DFT results

lonsdaleite (C) / PET-OMat-S (machine-learned potential) / volume: 5.7 Å³/atom; vs measured: volume = 5.66 Å³/atom (diffraction)